Ba24Sr7YbO32 (R3m) was studied in r²SCAN0, where its volume equals 20.1 Å³/atom.

Within HSEsol, In24Al7SbP32 (P-43m) is found to have a volume of 24.0 Å³/atom.

Within r²SCAN+rVV10, CaYCu (Cmcm) is found to have a volume of 28.1 Å³/atom.

As measured, UFeSi (Pnma) has a volume of 16.23 Å³/atom (diffraction). UFeSi (Pnma) was studied in r²SCAN, where its volume equals 16.6 Å³/atom.

Ru3Ir (P63/mmc) was studied in r²SCAN, where its volume equals 13.7 Å³/atom.

InGa2N3 (Cmc2_1) was studied in r²SCAN, where its volume equals 12.6 Å³/atom.

Within r²SCAN, YIrO4 (P2/c) is found to have a volume of 12.4 Å³/atom.

Within r²SCAN+rVV10, GaSiSe3 (P-31m) is found to have a volume of 23.1 Å³/atom.

Ag16Ta15MoO48 (P1) was studied in r²SCAN, where its volume equals 12.1 Å³/atom.

BaCaNb4N8 (P-31m) was studied in r²SCAN, where its volume equals 16.1 Å³/atom.

Within r²SCAN+rVV10, PKU-5 (Al4B6O15) is found to have a volume of 9.7 Å³/atom.

Within r²SCAN, Li2TaNbO6 (R3) is found to have a volume of 10.5 Å³/atom.

Within r²SCAN, Er3CuAl3Si2 (P-62m) is found to have a volume of 18.5 Å³/atom.

Within HSE06, Cd2Si2AsP3 (C2) is found to have a volume of 21.9 Å³/atom.

Within rev-vdW-DF2, HgGa2Te2 (R-3m) is found to have a volume of 32.6 Å³/atom.

Zn5SeS4 (I-4) was studied in r²SCAN, where its volume equals 20.2 Å³/atom.

Within r²SCAN, Bi5CoFe4O15 (P1) is found to have a volume of 13.4 Å³/atom.

Within r²SCAN+rVV10, Y2Zn3 (Immm) is found to have a volume of 20.8 Å³/atom.

Within r²SCAN, La3AlC3 (P2_1/c) is found to have a volume of 18.6 Å³/atom.

Measurements on Mo3P (I-42m) find a volume of 14.46 Å³/atom (173 K, diffraction). Within r²SCAN, Mo3P (I-42m) is found to have a volume of 14.4 Å³/atom.

Ta6Zn7 (R-3m) was studied in r²SCAN, where its volume equals 15.3 Å³/atom.

KPt6TlB2 (P6/mmm) was studied in r²SCAN+rVV10, where its volume equals 15.6 Å³/atom.

NiOs (P4/mmm) was studied in r²SCAN, where its volume equals 12.3 Å³/atom.

Mg8Cd16TeSe16S7 (Pm) was studied in HSEsol, where its volume equals 26.4 Å³/atom.